Calculated properties

Compound; Space group; Case; experiment; Functional; Result
BiCuSeO; P4/nmm; antimony substituting for selenium, 1 of 8 replaced; -; GGA-PBEsol; "lattice parameter a 3.901 Å; cell length c 9.065 Å; avg. dopant–NN distance (4 neighbors) 2.582 Å; relative change in volume per atom 2.143 %"
Ta2PdS6; C2/m; -; a = 11.787, b = 3.272, c = 9.971 Å (diffraction, on the paper's own axes); PBE+D3(BJ); "lattice parameter a 11.58 Å; lattice parameter b 3.247 Å; cell length c 9.843 Å; crystal density 6.532 g/cc; ⟨dNN⟩ 2.401 Å; lattice angle β of the conventional cell 114.8 deg"
YAuPb; F-43m; -; a = 6.729 Å (diffraction); GGA-PBEsol; "lattice parameter a 6.731 Å; crystal density 10.74 g/cc; ⟨dNN⟩ 2.915 Å; smallest interatomic separation 2.915 Å"
La5Pb3; P63/mcm; aluminum substituting for lead, 1 of 12 replaced; -; r²SCAN; "lattice parameter a 9.559 Å; cell length c 7.154 Å; avg. dopant–NN distance (11 neighbors) 3.568 Å; relative change in volume per atom -0.405 %"
ordered PtGe0.5Si0.5; Pmn21; -; -; r²SCAN; "lattice parameter a 3.634 Å; lattice parameter b 5.742 Å; cell length c 6.040 Å"
ordered Sn0.5Ge0.25Si0.25O2; P2; indium substituting for germanium, 1 of 4 replaced; -; GGA-PBEsol; "lattice parameter a 4.536 Å; lattice parameter b 5.508 Å; cell length c 4.970 Å; avg. dopant–NN distance (6 neighbors) 2.093 Å; relative change in volume per atom 2.414 %"
RuNi2Si3; P-4m2; -; -; DFT-LDA; "lattice parameter a 3.683 Å; crystal density 6.457 g/cc; ⟨dNN⟩ 2.308 Å; Ru–neighbour distance averaged over the 10 closest atoms 2.586 Å"
TaMoSe4; P-6m2; tellurium substituting for selenium (next to 3 Ta), 1 of 16 replaced; -; r2SCAN+D3(BJ); "lattice parameter a 3.389 Å; cell length c 13.09 Å; avg. dopant–NN distance (3 neighbors) 2.761 Å; relative change in volume per atom 1.813 %"